{"compound": "BaSrZr2O6", "space_group": "I-42m", "system": "Hf_Zr, 1 out of 8", "method": "r2SCAN+D3(BJ)-ATM", "computed largest spacing between adjacent energy levels near the Fermi level [eV]": 4.119, "computed energy separation between the highest filled and lowest empty states [eV]": 4.119}
{"compound": "B20 MnGe", "method": "MACE-MPA-0 (machine-learned potential)", "volume per atom [Å3/atom]": 13.4}
{"compound": "anatase HfO2", "space_group": "I41/amd", "system": "(110) surface, 7.0 Å film", "method": "HSE06@PBE", "computed Eg^dir [eV]": 5.093, "measured": "bulk HfO2 (monoclinic, P21/c): smallest direct gap = 5.61 eV (powder, 300 K, diffuse reflectance)"}
{"compound": "FeS", "space_group": "P4/nmm", "system": "freestanding sheet, layer count 5", "method": "PBE+D3(BJ)", "remark": "doubtful", "average DOS within approximately ±0.2 eV of the Fermi level [states/eV per atom]": 0.533}
{"compound": "CaCN2", "space_group": "R-3m", "system": "(11-20) surface, 7.4 Å slab", "method": "DFT (PBE)", "γ_surf [J m⁻²]": 0.60}
{"compound": "KLiZnS2", "space_group": "I-4m2", "system": "(100) surface, 3.9 Å slab", "method": "DFT (PBE)", "computed bandgap energy [eV]": 2.67}
{"compound": "CdHgS2", "space_group": "R3m", "system": "(11-20) surface, 8.4 Å film", "method": "HSE06 hybrid DFT", "computed bandgap energy [eV]": 2.00}
{"compound": "α-Si3N4", "system": "B_Si (site 2 of 2), 1 out of 12", "method": "DFT (PBEsol)", "length of lattice vector a [Å]": 7.713, "c-axis length [Å]": 5.555, "average distance from the dopant site to its 4 nearest neighbors [Å]": 1.599, "change in average atomic volume [%]": -2.734}
{"compound": "MgZnPI", "space_group": "P3m1", "system": "(11-20) surface, 4.3 Å slab", "method": "DFT (PBE)", "electron affinity χ [eV]": 3.28}
{"compound": "MgZnNF", "space_group": "P-6m2", "system": "(11-20) surface, 3.5 Å film", "method": "HSEsol", "computed bandgap energy [eV]": 3.49}
{"compound": "PtAu", "space_group": "P4/mmm", "method": "r2SCAN meta-GGA", "remark": "doubtful", "average DOS within approximately ±0.4 eV of the Fermi level [states/eV per atom]": 0.740}
{"compound": "In2Ga3P5", "space_group": "Cm", "system": "(010) surface, 8.0 Å slab", "method": "HSE06@PBE", "electron affinity χ [eV]": 3.72}
{"compound": "Ge2Sb2Se5", "space_group": "Cm", "system": "(010) surface, 8.4 Å slab", "method": "DFT (PBE)", "VBM depth below vacuum [eV]": 4.38}
{"compound": "α-MoSi2", "system": "(110) surface, 6.8 Å slab", "method": "DFT (PBE)", "γ_surf [J m⁻²]": 2.13}
{"compound": "orthorhombic NiGe", "space_group": "Pnma", "system": "(010) surface, 5.2 Å slab", "method": "r2SCAN meta-GGA", "remark": "doubtful: it includes the strain energy of another functional's geometry", "γ_surf [J m⁻²]": 1.57}
{"compound": "RhCo2Ni", "space_group": "Pmm2", "method": "AM05", "remark": "doubtful: it includes the strain energy of another functional's geometry", "E_f [eV/atom]": 0.06}
{"compound": "pyrite-type PdAs2", "method": "DFT (PBEsol)", "average DOS within approximately ±0.4 eV of the Fermi level [states/eV per atom]": 0.270}
{"compound": "Cs3KPt2C4", "space_group": "P3m1", "method": "DFT (PBE)", "electron effective mass [mₑ]": 0.38}
{"compound": "FeCoNi", "space_group": "I4mm", "method": "SevenNet-0 (machine-learned potential)", "remark": "doubtful: it relaxed to a cell whose proportions differ from the given one's by over 8%", "Voigt–Reuss–Hill shear modulus [GPa]": 43.18, "Hill Young's modulus EH [GPa]": 103.4, "second-order elastic constant C11 [GPa]": 116.4, "second-order elastic constant C12 [GPa]": -4.79, "second-order elastic constant C13 [GPa]": 50.93, "second-order elastic constant C33 [GPa]": 97.76, "measured": "FeCoNi (Fm-3m): shear modulus = 60 GPa (polycrystal), Young's modulus = 162 GPa (polycrystal)"}
{"compound": "TlBiTe2", "space_group": "R-3m", "system": "(10-10) surface, 4.0 Å film", "method": "SevenNet-0 (machine-learned potential)", "γ_surf [J m⁻²]": 0.25}
{"compound": "ZnSiN2", "space_group": "R3m", "system": "neutral Si vacancy, 28-atom cell, from the pure elements", "method": "vdW-DF-C09", "remark": "doubtful: it includes the strain energy of another functional's geometry", "ΔEf [eV]": 5.64}
{"compound": "SiGe5N8", "space_group": "Pm", "system": "Sb_Ge (site 3 of 5), 1 out of 10", "method": "DFT (PBEsol)", "length of lattice vector a [Å]": 7.916, "b lattice parameter [Å]": 3.097, "c-axis length [Å]": 7.988, "average distance from the dopant site to its 4 nearest neighbors [Å]": 2.051, "change in average atomic volume [%]": 2.440}
{"compound": "1T-NbS2", "space_group": "P-3m1", "system": "neutral V_S, +1% biaxial strain in the (0001) plane, 27-atom supercell", "method": "r2SCAN+rVV10", "average DOS within approximately ±0.4 eV of the Fermi level [states/eV per atom]": 0.409}
{"compound": "AuAlO2", "space_group": "R-3m", "method": "DFT (PBEsol)", "lowest ω_opt(Γ) (< 0 if imaginary) [1/cm]": 119.9}
{"compound": "In3GaN3As", "space_group": "P3m1", "system": "(11-20) surface, 5.4 Å slab", "method": "DFT (PBEsol)", "γ_surf [J m⁻²]": 0.76}
{"compound": "scheelite LaNbO4", "system": "neutral V_O, relative to the pure elements, supercell of 24 atoms", "method": "SevenNet-l3i5 (machine-learned potential)", "ΔEf [eV]": 6.11}
{"compound": "Ti2IrPdSi4", "space_group": "Pm", "system": "neutral Si_i, 32-atom supercell", "method": "r2SCAN meta-GGA", "average DOS within approximately ±0.4 eV of the Fermi level [states/eV per atom]": 0.489}
{"compound": "Ba3SrMn4O12", "space_group": "P-3m1", "method": "DFT (PBE)", "remark": "not the ground state", "computed bandgap energy [eV]": 0.54}
{"compound": "In2Ga2AlP5", "space_group": "Imm2", "system": "(010) surface, 7.9 Å slab", "method": "TPSS", "electron affinity χ [eV]": 4.10}
{"compound": "HfWO4", "space_group": "Pmmm", "system": "(010) surface, 17.1 Å slab", "method": "r2SCAN meta-GGA", "average DOS within approximately ±0.2 eV of the Fermi level [states/eV per atom]": 0.607}
{"compound": "HfGeSn4N8", "space_group": "Pm", "method": "PET-OMat-S (machine-learned potential)", "volume per atom [Å3/atom]": 16.3}
{"compound": "Rb2MoO4", "space_group": "P-1", "method": "DFT (PBEsol)", "length of lattice vector a [Å]": 6.220, "b lattice parameter [Å]": 7.099, "c-axis length [Å]": 7.819}